Calculated properties

In₄Se₃S (space group P3m1, #156) (uniaxial strain ∥ [11̄00]: +0.5%) was studied in r2SCAN+D4, where its theoretical smallest direct gap equals 0.779 eV.
BaSrZr₂O₆ (space group Cmcm, #63) (+0.8% (001) biaxial strain) was studied in HSE06@PBE, where its theoretical smallest direct gap equals 5.286 eV.
Within HSE03, TaNbO5 (space group P21/m) (+3.38% shear strain between [100] and [010]) is found to have a theoretical smallest direct gap of 3.850 eV.
NaMgAs (space group P4/nmm, #129) (+1.5% uniaxial deformation along [001], cell otherwise fixed) was studied in HSE06@PBE, where its theoretical smallest direct gap equals 1.554 eV.
PbCdSSe (space group R3m, #160) was studied in HSE06@PBE, where its theoretical smallest direct gap equals 1.373 eV.
Within GW (G₀W₀@LDA), tin(IV) oxide (space group P4₂/nmc, #137) (at the lattice parameters of ZrO₂) is found to have a theoretical smallest direct gap of 2.250 eV. Experimentally, unstrained SnO2 (P42/mnm) has a band gap of 3.6 eV (300 K, optical).
Within PBEsol+U+SOC, cubic lead(II) zirconate is found to have a theoretical smallest direct gap of 2.105 eV.
elemental silicon-I was studied in GW (G₀W₀@PBE), where its theoretical smallest direct gap equals 3.226 eV. In experiments on Si (Fd-3m), the smallest direct gap is 3.5 eV (298 K, at zone centre).